Computed values

We ran PET-MAD-S 1.6 (machine-learned potential) on B5N3Sb2 in R3m, no. 160 and found that its min. optical phonon freq. at Γ (imag. as negative) is -33.88 cm-1.
When GaSc2N3 in P-3m1, no. 164 is calculated with B3LYP, the computed electronic band gap is 2.37 eV.
When GdYN2 in P-6m2, no. 187 is calculated with r2SCAN, the total magnetic moment per atom is 1.75 μB/atom.
We ran PBEsol on tungsten phosphide (WP) in P-6m2, no. 187 (2.5 GPa) and found that its lattice constant a is 3.200 Å, its unit-cell parameter c is 3.189 Å, its density is 12.61 g/cc and its average nearest-neighbor distance is 2.440 Å. As measured, WP (Pnma) at ambient pressure has a density of 12.365 g/cm³ (X-ray).
When 3C-silicon carbide (under biaxial strain of -1% in the (001) plane) is calculated with PET-MAD-S 1.6+D3(BJ) (machine-learned potential), the cell volume per atom is 10.1 A^3/atom. In the lab, unstrained SiC (F-43m) shows a volume of 10.35 Å³/atom (diffraction).
We ran rSCAN on LaFe3Si2 in P6/mmm, no. 191 ((0001) in-plane biaxial strain of +2.4%, no out-of-plane cell relaxation) and found that its total magnetic moment per atom is 0.00 μB/atom.
When TiMoS4 in P2/m, no. 10 is calculated with GFN1-xTB (tight binding) (remark: doubtful: it relaxed to a cell whose proportions differ from the given one's by over 8%; without LO-TO splitting), the highest phonon wavenumber at q = 0 (without LO–TO splitting) is 333 cm-1.
When a 2D form of WMoSe3Te (uniaxially strained by +0.75% along a shortest lattice vector) is calculated with rev-vdW-DF2 (remark: doubtful), the valence band maximum below the vacuum level is 5.51 eV.